[DFT-r2SCAN] monoclinic Mg2LiTlSe4 [Cm]: E_f = -1.1 eV/atom
[DFT-PBEsol] tetragonal Rh3Al [I4/mmm]: basal-plane ρe-ph at 300 K = 32.95 micro-ohm cm, e-ph resistivity at 300 K (I ∥ c) = 45.45 micro-ohm cm, λep = 0.393, conduction-electron mean free path at 300 K = 5.389 nm
[DFT-PBEsol] tetragonal CaPd2PSi [I4mm], lattice fixed to that of CaPd2PAs: ρ × λ parallel to the c axis = 10.77 10⁻¹⁶ Ω m²
[TM] Nb4N2PAs [P-6m2]: computed band gap = 0.0 eV
[DSH+SOC] tetragonal strontium aluminum niobate (Sr2AlNbO6) [I4/m], -2.4% [110] uniaxial strain: computed Eg (direct) = 5.809 eV
[LDA+U] rhombohedral CsCd2BO3Cl2 [R32]: hole conductivity effective mass (directional harmonic mean) = 2.095 mₑ
[rev-vdW-DF2] Si5GeSn4 [R3m]: mean atomic volume = 27 A^3/atom
[mBJ] tetragonal FrNa2TaO4 [I-42m] (remark: doubtful): hole conductivity effective mass (directional harmonic mean) = 2.401 mₑ
[LC-ωPBE] chalcopyrite copper aluminum selenide [I-42d], +2.25% [110] uniaxial strain: mean atomic volume = 21 A^3/atom; vs observed: unstrained CuAlSe2 (I-42d): volume = 21.54 Å³/atom (diffraction)
[DD-r2SCANH] monoclinic Tl2ZrCl4IBr [Cm]: computed band gap = 4.5 eV
[DFT-r2SCAN] tetragonal Hf2TaIr [P4/mmm] (remark: without LO-TO splitting): top zone-centre optical mode = 173 1/cm
[EV93] Sc2Se2Te [R3m]: computed band gap = 0.6 eV
[DFT-PBEsol] trigonal Mg3STe2 [P-3m1]: minimum optical phonon frequency ω_min at the Γ point (imaginary modes negative) = 67.33 1/cm
[DFT-r2SCAN] TiV3O6 [R3] (remark: without LO-TO splitting): top zone-centre optical mode = 577 1/cm
[DFT (LDA)] cubic Ta3Ru [Fm-3m]: mean atomic volume = 16 A^3/atom
[mBEEF] wurtzite carborundum, -4.5% uniaxial deformation along [0001], cell otherwise fixed: computed band gap = 2.8 eV; vs observed: unstrained SiC (2H, P63mc): band gap = 3.2 eV
[MS2] cubic MgIn2ZnF6 [Fm-3m]: mean atomic volume = 14 A^3/atom
[DFT-r2SCAN] Al7P3Bi2Sb2 [R3m]: E_f = -0.3 eV/atom
[PBEsol+D3(BJ)] monoclinic GaSeI [P2_1/m] (remark: doubtful: it relaxed to a cell whose proportions differ from the given one's by over 8%): E_f = -0.7 eV/atom
[DFT-r2SCAN] zincblende boron monophosphide: average lattice thermal conductivity at 300 K = 467.8 W/mK, isotopically pure lattice thermal conductivity κ_pure at 300 K, averaged over x, y and z = 519.4 W/mK; vs observed: thermal conductivity = 500 W/(m K) (cubic, 298 K)
[PET-OMat-S (machine-learned potential)] La3GaC [Pm-3m]: bulk modulus K = 55 GPa
[DFT-PBEsol] monoclinic barium diazenide (BaN2) [C2/c]: density of states N(E) averaged over approximately EF ± 0.2 eV = 0.458 states/eV per atom, Drude plasma energy ħω_p averaged over directions = 4.827 eV, ρ × λ (directional average) = 12.57 10⁻¹⁶ Ω m²
[DFT-PBEsol] tetragonal LiCaP [P4/nmm]: minimum optical phonon frequency ω_min at the Γ point (imaginary modes negative) = 147.2 1/cm
[DFT-r2SCAN] trigonal MgCd2F6 [P-31m], lattice fixed to that of MgZn2F6: total (electronic + ionic) dielectric constant = 8
[DFT-PBEsol] trigonal ordered Sn0.25Ge0.125Si0.625 [P3m1], +1.6% isotropic strain within the (0001) plane (remark: doubtful: the average over energy may be far from the value at the Fermi level itself, and can even change the other way): density of states N(E) averaged over approximately EF ± 0.2 eV = 0.102 states/eV per atom
[DFT-PBEsol] tetragonal Sc3Pd2Zn [P4/mmm]: Hill-averaged shear modulus GH = 45.05 GPa, isotropic Young's modulus in the Voigt–Reuss–Hill (VRH) scheme = 118.5 GPa, elastic tensor component C11 = 156.2 GPa, elastic tensor component C12 = 94.26 GPa, elastic tensor component C13 = 76.34 GPa, elastic tensor component C33 = 156.0 GPa
[DFT-r2SCAN] triclinic Sn2TaSb3O12 [P1]: E_f = -1.8 eV/atom
[OFR2] tetragonal Bi2ScInO [P4/mmm]: E_f = -0.7 eV/atom
[DFT-HSE06] rhombohedral barium fluorotitanate (BaTiF6) [R-3m], -1.2% [11-20] uniaxial strain: computed band gap = 6.7 eV
[DFT-PBEsol] Sr2NiCuSb2 [P-6m2], +2.4% biaxial strain in the (0001) plane, other dimensions held: minimum optical phonon frequency ω_min at the Γ point (imaginary modes negative) = 58.87 1/cm
[DFT-r2SCAN] rhombohedral KYIn2I6 [R3]: mean atomic volume = 47 A^3/atom
[DFT-HSE06] tetragonal TiNbMoAl [P4mm], [001], [110] shear strain component = +5.4%: computed band gap = 0.0 eV